First-principles data

Calculations on ordered Cd0.5Hg0.5S0.25Se0.75 [No. 156] with MS2 (remark: doubtful: the gap is so narrow that the bands may be crossed or inverted) yield a theoretical band gap of 0.06 eV.
With HSE06 hybrid DFT, we obtain for ordered In0.5Al0.5P0.75As0.25 [No. 160] (-1.5% equibiaxial strain in (0001)) a theoretical band gap of 1.32 eV.
Calculations on C3Ge5 [No. 160] with HSE06 hybrid DFT yield a theoretical band gap of 0.00 eV.
Calculations on Ca2F2Fe2OS2 [No. 139] with HSE06 hybrid DFT (remark: doubtful) yield a theoretical band gap of 1.59 eV.
With HSE06 hybrid DFT, we obtain for WF3 [C2/m] a theoretical band gap of 1.06 eV.
Calculations on chalcopyrite MgN2Si [No. 122] (+3% strain applied along the [110] axis) with r2SCAN meta-GGA yield a theoretical band gap of 4.13 eV. Experiment gives unstrained MgN2Si (wurtzite-type superstructure, orthorhombic, Pna21) a band gap of 5.6 eV (powder, X-ray absorption and emission spectroscopy).
Calculations on Au2GaNi [No. 123] with PBEsol+SOC yield a theoretical band gap of 0.00 eV.
With WC, we obtain for GaNaTe2 [No. 140] a theoretical band gap of 0.21 eV.
Calculations on HfPd2Ni [I4/mmm] with HISS yield a theoretical band gap of 0.00 eV.
Calculations on NiRhSr [No. 74] (in the CaRhNi lattice) with HISS yield a theoretical band gap of 0.00 eV.
Calculations on BaMgZrSe4 [P4/nbm] (+2.4% biaxial strain in the (001) plane, other dimensions held) with HSE06 hybrid DFT yield a theoretical band gap of 3.40 eV.
With r²SCAN+rVV10, we obtain for Mo2Te6Ti [No. 148] a theoretical band gap of 0.00 eV.